{"compound": "tetragonal ScPd5P (scandium palladium phosphide)", "space_group": "P4/mmm", "method": "r2SCAN meta-GGA", "volume per atom [Å³/atom]": 15.3}
{"compound": "monoclinic AlBr3 (aluminum tribromide)", "space_group": "C2/m", "method": "r2SCAN+rVV10", "volume per atom [Å³/atom]": 26.9, "experiment": "AlBr3 (P21/c): volume = 33.86 Å³/atom (diffraction)"}
{"compound": "monoclinic RbTaAs2O8", "space_group": "C2/m", "method": "r2SCAN meta-GGA", "volume per atom [Å³/atom]": 16.8}
{"compound": "orthorhombic LaGe (lanthanum monogermanide)", "space_group": "Cmcm", "method": "r2SCAN meta-GGA", "volume per atom [Å³/atom]": 26.9, "experiment": "volume = 26.46 Å³/atom (diffraction)"}